Task: estimate the HSE06 result for InKSe2 (I-42d, No. 122).
Answer: calculated minimum direct band gap 2.26 eV and calculated band gap including spin-orbit coupling 2.22 eV
Experiment gives InKSe2 (C2/c) a band gap of 2.71 eV (film, UV/visible spectroscopy) and an optical gap of 2.71 eV (at an unstated temperature, from a Tauc plot of absorption, on a film).

Q: What does a learned potential, on slabs that it relaxed and DFT didn't give for Sb2Sc5 (Cmcm, No. 63)?
A: The average surface energy of the equilibrium crystal shape from slabs relaxed with a machine-learned potential rather than DFT is 1.23 J/m^2, the fractional contribution of the dominant facet family to the Wulff surface area, using MLFF-relaxed rather than DFT-relaxed slabs is 41 %, the flatness of the Wulff polyhedron based on surface slabs relaxed only with a machine-learned force field is 1.131, the elongation of the equilibrium crystal shape from slabs relaxed with a machine-learned potential rather than DFT is 1 and the sphericity of the equilibrium crystal shape from slabs relaxed with a machine-learning potential rather than DFT is 0.92.

Q: What does r2SCAN give for B53CuY27 (P-6m2, No. 187)?
A: The mass density is 5.08 g/cm³, the decomposition energy ΔEd (compound minus competing phases) is 20 meV per atom, the cohesive energy (E_coh) is 6.08 eV per atom and the total DOS at the Fermi energy is 0.32 per eV per atom.

Q: What does HSE06 give for BaGaN (Cmcm)?
A: The ΔEf is -0.48 eV per atom.

Task: estimate the r2SCAN result for the (01-1) face of ordered BeSn0.875Ge0.125As1.5P0.5 (P1, No. 1) (remark: may be polar).
Answer: surface energy 0.94 J/m^2

Q: What does r2SCAN give for the (101) face of CuKSn3 (I4mm, No. 107) (remark: on the second side of (101), next to Cu)?
A: The r2SCAN activation energy for CH4 dissociation from the gas phase is 1.804 eV, the CH4 dissociation barrier relative to the adsorbed molecule at the r2SCAN level is 1.91 eV and the CH4 dissociation TS energy (r2SCAN) is 1.80 eV.

Q: What does optB86b-vdW give for HfIN (R-3m, No. 166)?
A: The atomic volume is 20.6 A^3/atom.

Task: estimate the r2SCAN result for the (01-12) face of Ti2W (P-3m1, No. 164).
Answer: work function 3.88 eV

Task: estimate the r2SCAN result for RbIO4 (I41/a).
Answer: B0 23 GPa

Q: What does r2SCAN give for an isolated Ru solute atom in Hf5MgN6 (C2/m, No. 12)?
A: The ΔH_sol(Ru on N site) is 5.02 eV, the heat of solution of ruthenium on the nitrogen sublattice at the solubility limit is 6.02 eV and the ΔV per Ru-for-N substitution is 15.4 Å³.

Task: estimate the the study of a defect (r2SCAN+rVV10, against HSE06's band edges) result for the point defect Co_i in Bi4GeSe7 (P-3m1, No. 164).
Answer: defect formation enthalpy at mid-gap EF under the growth conditions most favourable to the defect 1.15 eV and energy to form the interstitial from its elemental reservoir at a mid-gap Fermi level 0.51 eV

Task: estimate the r2SCAN+rVV10 result for Br6Na2Pd (P21/c, No. 14).
Answer: ΔEf -0.97 eV per atom

Task: estimate the r2SCAN+rVV10 result for stannite-type CuInSe4Zn2.
Answer: crystal elongation from the Wulff construction 1.04, Wulff shape flatness 1, fractional area of the dominant set of symmetry-equivalent faces on the Wulff polyhedron 55.8 %, Wulff-averaged surface energy 0.57 J/m^2, E_f of a 5 nm nanoparticle -0.568 eV per atom and sphericity Ψ of the equilibrium particle shape 0.92

Q: What does r2SCAN give for AlGa2N3 (Imm2, No. 44)?
A: The mass density is 5.22 g/cm³, the decomposition energy ΔEd (compound minus competing phases) is 13 meV per atom and the cohesive energy (E_coh) is 4.91 eV per atom.

Q: What does the study of doping limits (r2SCAN, against HSE06's band edges) give for ordered ZnSe0.2S0.8 (I-4, No. 82)?
A: The E_pin(p-type) − E_VBM is -0.28 eV and the n-type Fermi-level limit below EC is 0.08 eV.

Task: estimate the RPBE result for the (101) face of CuAl2-type FeSn2.
Answer: hydrogen adsorption energy calculated with the RPBE functional 0.124 eV

Task: estimate the RPBE result for Ca2Pd3Ga (R-3m) (slab: large) (remark: −1.39 eV and −1.16 eV on other faces).
Answer: oxygen adsorption energy calculated with the RPBE functional -0.82 eV

Task: estimate the HSE06 result for Li10O9Zn4 (P42/nmc, No. 137).
Answer: calculated minimum direct band gap 4.14 eV

Task: estimate the the study of adsorption in HSE06 (starting from r2SCAN's structures) result for the (0001) surface of Ag3Au3In (P63/m).
Answer: hydrogen adsorption energy calculated with the HSE06 hybrid functional 0.19 eV, chlorine adsorption energy calculated with the HSE06 hybrid functional -0.56 eV and HSE06 adsorption energy difference ΔE_H* − ΔE_Cl* 0.75 eV

Q: What does r2SCAN+rVV10 give for the (212) face of NdSe2 (P21/c, No. 14)?
A: The surface energy is 0.83 J/m^2.

Q: What does RPA on RPBE's orbitals, for r2SCAN's lowest face give for half-Heusler BiCoZr?
A: The E_surf (RPA) is 1.70 J/m^2.

Task: estimate the r2SCAN result for the (10-12) surface of YAlTeO6 (P-31c).
Answer: surface energy 1.34 J/m^2

Q: What does r2SCAN give for NTi2 (P4/mmm, No. 123)?
A: The ΔEf is -1.35 eV per atom.
Measurements on NTi2 (P42/mnm) find a formation enthalpy of -1.373 eV/atom (handbook value quoted as experimental).

Q: What does r2SCAN give for AlFeGe (I4mm, No. 107)?
A: The ΔEf is -0.04 eV per atom.